formula	symmetry	case	method	calculated E_gap [eV]	lab value
Cu2MnSn	Fm-3m	magnetic configuration: parallel	HSE06 hybrid DFT	0.00	-
MgLa2SiO6	R-3	-	GW (G0W0 from HSE06)	6.08	-
VSn2PtS8	P-3m1	opposite spins on successive (0001) layers	HSE06 hybrid DFT	0.00	-
Ba3BiO	Pm-3m	under biaxial strain of +2% in the (111) plane, other dimensions fixed	HSE06 hybrid DFT	0.00	-
MgCd3O4	P-4m2	-	HSE12	1.99	-
BaPbTa2Se6	P4/mmm	-	vdW-DF3-opt1	0.00	-
ordered Cd0.6Hg0.4Se0.6Te0.4	R3m	4 GPa	HSE06 hybrid DFT	0.00	-
VPd6Au2	C2/m	shear strain of +1.5% between the [001] and [010] directions	PBEsol+DMFT	0.00	-
MgHf2Ni4Al	P-3m1	-	M06-SX	0.00	-
SeO2	Pmc21	+1% biaxial strain in the (010) plane	DFT-LDA	3.53	-
ordered Cd0.25Hg0.75S	Pc	-	HSE06 hybrid DFT	0.79	-
ordered Mg0.2Cd0.8S0.6Te0.4	R3m	uniaxially strained by +3% along [0001]	HSE06 hybrid DFT	0.84	-
NaLi2Rh3S6	R-3	uniaxially strained by -0.8% along [0001]	GLLB-SC	1.83	-
LaY3Ge2Mo2O16	C2	-1.5% biaxial strain in the (010) plane	r2SCAN meta-GGA	2.61	-
TaPt3	Pm-3m	-	optB88-vdW	0.00	-
Mg4ZnSeTe4	Cm	+2.25% biaxial strain in the (001) plane, other dimensions held	r²SCAN+D4	2.42	-
CuAg3Si2Se6	P1	at 6 GPa	HSE06 hybrid DFT	1.42	-
SrMoS4	I41/amd	+4.5% equibiaxial strain in (001)	M06-SX	2.25	-
PdNi6Ag2In3	P3m1	using the PdNi6Cu2In3 cell parameters	r2SCAN meta-GGA	0.00	-
LiYbAg2Sb2	P-3m1	under biaxial strain of +3% in the (0001) plane, other dimensions fixed	HSE06 hybrid DFT	0.00	-
Cd4HgZnTe6	P3m1	-	B3LYP	1.38	-
CSe2	Pnma	8 GPa	B1WC	1.55	-
HfPtO4	Cmmm	-	GW (G0W0 from r²SCAN)	2.18	-
ScGe2	Cmcm	-	HSE06 hybrid DFT	0.00	band gap = 0 eV (a metal, no gap)
CuSbSeTe	R-3m	-	HSE06+D3(BJ)	0.86	-
ordered K0.2Na0.8Br	Immm	-	GGA-PBEsol	4.01	-
MgPbSnTe3	P3m1	+3% uniaxial deformation along [0001], cell otherwise fixed	DFT-LDA	0.00	-
HfTa5Si4	P4/m	-	HSE06 hybrid DFT	0.00	-
BaCaPb	Pnma	under biaxial strain of -1.5% in the (100) plane, other dimensions fixed	HSE06 hybrid DFT	0.64	-
Ta5CN4	R-3m	at 6 GPa	HSE06 hybrid DFT	0.00	-
Fe2BC3	Fmm2	-	PBEsol+DMFT	0.00	-
CsSnI2Br perovskite	P4/mmm	-	HSE06@PBE	0.61	CsSnI2Br (phase not stated): optical gap = 1.37 eV (Tauc plot)